Formula & Space group & Case & measured & Functional & Result \\
\hline
Sc2YBN4 & Cm & P = 6 GPa & - & AM05 & electron effective mass 0.72 mₑ \\
cubic perovskite lead(II) titanate & - & Pmmm initial structure & PbTiO3 (P4mm): formation enthalpy = -1194 kJ/mol (298 K, Kubaschewski's thermochemical tables) & r2SCAN & heat of formation -2.6 eV/atom \\